{"compound": "Cd(NH3)I2", "space_group": "R3m", "method": "hybrid DFT (HSE06)", "calculated band gap Eg [eV]": 3.25}
{"compound": "LiMgP", "space_group": "P63mc", "method": "r2SCANh", "calculated band gap Eg [eV]": 2.62, "experiment": "LiMgP (cubic MgAgAs type (C1b, half-Heusler), F-43m): band gap 2.3 eV (powder, 300 K, UV-Vis diffuse reflectance)"}
{"compound": "orthorhombic NaMn2HO2", "space_group": "Cmc2_1", "method": "hybrid DFT (HSE06)", "calculated band gap Eg [eV]": 3.60}
{"compound": "cubic Cs2BiInCl6", "space_group": "Fm-3m", "method": "HSEsol", "calculated band gap Eg [eV]": 1.54}
{"compound": "MnCrS2", "space_group": "P2", "method": "DFT (r2SCAN)", "calculated band gap Eg [eV]": 0.00}
{"compound": "orthorhombic antimony trifluoride", "space_group": "Pnma", "method": "DFT (r2SCAN)", "calculated band gap Eg [eV]": 5.04, "experiment": "SbF3 (Ama2): optical gap 4.3 eV (UV-vis-NIR absorption edge)"}
{"compound": "tetragonal AgPbOBr", "space_group": "P4/nmm", "method": "hybrid DFT (HSE06)", "calculated band gap Eg [eV]": 1.19}
{"compound": "rhombohedral NbNI", "space_group": "R-3m", "method": "r2SCAN+rVV10", "calculated band gap Eg [eV]": 0.00}
{"compound": "tetragonal CaB2C2", "space_group": "I4/mcm", "system": "non-spin-polarized", "method": "DFT (r2SCAN)", "calculated band gap Eg [eV]": 0.00}
{"compound": "monoclinic K2LiFeO4", "space_group": "C2", "method": "DFT (r2SCAN)", "calculated band gap Eg [eV]": 0.78}
{"compound": "tetragonal Ba2LaTaO6", "space_group": "I4/m", "method": "hybrid DFT (HSE06)", "calculated band gap Eg [eV]": 5.12}
{"compound": "Cs2MnF3", "space_group": "C2/m", "method": "r2SCAN+U", "calculated band gap Eg [eV]": 2.15}
{"compound": "monoclinic LiCuAl2Se4", "space_group": "Pc", "method": "DD-RSH-CAM with spin-orbit coupling", "calculated band gap Eg [eV]": 3.84}
{"compound": "tetragonal tin(IV) fluoride", "space_group": "I4/mmm", "method": "GW (G₀W₀@r2SCAN)", "calculated band gap Eg [eV]": 7.70}
{"compound": "triclinic NbS2I2", "space_group": "P-1", "method": "HSEsol", "calculated band gap Eg [eV]": 2.25}
{"compound": "monoclinic LaBiN2", "space_group": "C2/c", "method": "hybrid DFT (HSE06)", "calculated band gap Eg [eV]": 1.28}
{"compound": "monoclinic potassium tetrafluoropalladate(II)", "space_group": "C2/m", "method": "DD-r2SCANH with spin-orbit coupling", "calculated band gap Eg [eV]": 7.68}
{"compound": "TlInI2", "space_group": "Pmma", "method": "r2SCAN+rVV10", "calculated band gap Eg [eV]": 1.69}
{"compound": "monoclinic Tl2PtI4", "space_group": "P2_1/c", "method": "r2SCAN+rVV10", "calculated band gap Eg [eV]": 1.26}
{"compound": "triclinic Pb2(HF2)(PF6)F2", "space_group": "P-1", "method": "hybrid DFT (HSE06)", "calculated band gap Eg [eV]": 6.97}
{"compound": "monoclinic Li2MgSiSe4", "space_group": "Pc", "method": "hybrid DFT (HSE06)", "calculated band gap Eg [eV]": 3.81}
{"compound": "tetragonal Cs4BSe2I3", "space_group": "P4/mmm", "method": "hybrid DFT (HSE06)", "calculated band gap Eg [eV]": 4.09}
{"compound": "cubic Na3TiPt4", "space_group": "I-43m", "method": "DFT (r2SCAN)", "calculated band gap Eg [eV]": 0.00}
{"compound": "Rb2LiYBr6 elpasolite", "space_group": "Fm-3m", "method": "hybrid DFT (HSE06)", "calculated band gap Eg [eV]": 5.28}